Calculated properties

| Crystal | Symmetry | System | Theory | Remark | Magnetic moment [Bohr magnetons per atom] | experiment |
|---|---|---|---|---|---|---|
| CoZnTe₂ | P-4m2 | in the MnZnTe₂ lattice | r2SCAN | - | 0.00 | - |
| La₃TiO₆ | P-62m | - | PBEsol | - | 0.07 | - |
| Pr₂TiAlO₆ | R-3 | uniaxial strain ∥ [0001]: +0.5% | r2SCAN | - | 0.50 | - |
| CuCoMn3O6 | R-3c | - | r2SCAN | - | 1.40 | - |
| MnFePdNi5 | P4/mmm | - | LDA | - | 1.14 | - |
| Gd₂SeO | R-3m | - | r2SCAN | - | 0.00 | - |
| Ba2CdOsO6 | Fm-3m | at 3 GPa | LDA | - | 0.17 | - |
| Ba₂LaMn₂O₇ | I4/mmm | - | PBE+U | - | 0.58 | - |
| Hf₃ReS₄Se₄ | P3m1 | at a pressure of 4 GPa | PBE+D3(BJ) | - | 0.02 | - |
| CrPtTe4 | P2/m | at 4 GPa | rev-vdW-DF2 | - | 0.46 | - |
| manganese diselenide (MnSe₂) | Pa-3 | - | PBEsol | not the ground state | 0.34 | MnSe2 (P-3m1): saturation moment per atom = 1.3 μB (monolayer, film, approximate, MBE-grown on GaSe-seeded GaAs) |
| PbMoS4 | Cmmm | - | RPBE | - | 0.06 | - |
| SrEu₂In₄Sn | Cmcm | - | PBE+U | - | 1.79 | - |
| Cu₅FeO₄ | Aea2 | - | r2SCAN | - | 0.00 | - |
| Mn2Co4SnSb | R-3m | on the lattice of Mn2Co4GeSb | rVV10 | - | 1.38 | unstrained Co2MnSn0.5Sb0.5 (alloy, Fm-3m): saturation moment per atom = 1.315 μB (5 K, SQUID) |
| chromium dihydride (CrH₂) | I4/mmm | - | PBEsol | - | 0.00 | - |